DFT results

When Ti2Nb4N3Cl5F [Cm] is calculated with r2SCAN+D4, the ΔEf is -1.7 eV per atom.
We ran r²SCAN on BaIn2OSc2 [P4/mmm] and found that its bulk elastic modulus is 65 GPa.
When Ir2P2Sr [Pnma] is calculated with r2SCAN+rVV10, the D_calc is 10.56 g cm⁻³, the energy relative to competing phases is 228 meV/atom, the cohesive energy Ec is 5.64 eV per atom and the electronic density of states at the Fermi level N(EF) is 0.09 per eV per atom.
We ran HSE06 on SrB5C2N2H3 [P1] and found that its calculated lowest direct bandgap is 3.31 eV, its calculated energy gap including spin-orbit interaction is 3.14 eV, its D_calc is 2.67 g cm⁻³ and its energy relative to competing phases is 49 meV/atom.
We ran r²SCAN on a (100)-oriented β-Bi2O11Ti4 surface and found that its surface energy σ is 0.8 J m-2.
We ran r²SCAN on O4SSe3Zr4 [R3] and found that its bulk elastic modulus is 135 GPa.
We ran HSE06 on Ga2GeO5 [C2/c] and found that its calculated lowest direct bandgap is 4.44 eV and its calculated energy gap including spin-orbit interaction is 4.39 eV.
We ran HSE06 with spin-orbit coupling where it matters, over all directions on STeTh [Pnma] (carriers: electrons) and found that its electron effective mass is 0.64 m₀.
We ran r2SCAN+rVV10 on ordered BSe0.4S0.6 [R-3m] and found that its atomic volume is 15 A^3/atom.
When a (10-10)-oriented Fe3Ga28N32Zn surface [P3m1] is calculated with PBEsol, the surface energy σ is 1.6 J m-2.
When Mn8WSi15O40 [P-1] is calculated with r2SCAN+U, the atomic volume is 10 A^3/atom.
We ran rev-vdW-DF2 on MoS3 [P21/m] and found that its atomic volume is 17 A^3/atom.
We ran r2SCAN+rVV10 on W3TeS5 [Cm] and found that its D_calc is 7.93 g cm⁻³, its energy relative to competing phases is 23 meV/atom and its cohesive energy Ec is 5.52 eV per atom.
We ran HSE06 on CuKPRb [Pnma] and found that its calculated energy band gap is 1.7 eV.
We ran r2SCAN+rVV10 on Pb2S3Tl2 [R-3m] and found that its G-modulus is 20 GPa and its Young's modulus of elasticity is 50 GPa.
When As3Fe [C2/c] is calculated with r²SCAN, the calculated energy band gap is 0.3 eV.
When Al7As9Ga2 [P63cm] is calculated with r2SCAN+rVV10, the G-modulus is 45 GPa and the Young's modulus of elasticity is 112 GPa.
When AuPtZr [I4mm] is calculated with r²SCAN, the G-modulus is 69 GPa and the Young's modulus of elasticity is 182 GPa.
When CoSn-type PbRh is calculated with r2SCAN+rVV10, the atomic volume is 21 A^3/atom. Experimentally, it has a volume of 20.61 Å³/atom (diffraction).
When a (011)-oriented Sn2Ti surface [Fddd] (slab: large) is calculated with r²SCAN, the meta-GGA (r2SCAN) adsorption energy for *H is -0.03 eV, the meta-GGA (r2SCAN) adsorption energy for *N is -0.56 eV and the r²SCAN adsorption energy difference ΔE_H* − ΔE_N* is 0.53 eV.
We ran r2SCAN+rVV10 on PaOI3 [Pnma] and found that its net magnetization is 0.0 Bohr magnetons per atom.
When Magnéli phase Ti6O11 [P-1] is calculated with r2SCAN+U, the ΔEf is -3.3 eV per atom. Measurements on it find a formation enthalpy of -5248.1 kJ/mol (298 K).
When Pd9Ge2Si2Te4 [Cm] is calculated with OFR2, the net magnetization is 0.0 Bohr magnetons per atom.
We ran HSE06 on Na2Si2O5 [Pbcm] and found that its calculated lowest direct bandgap is 6.43 eV.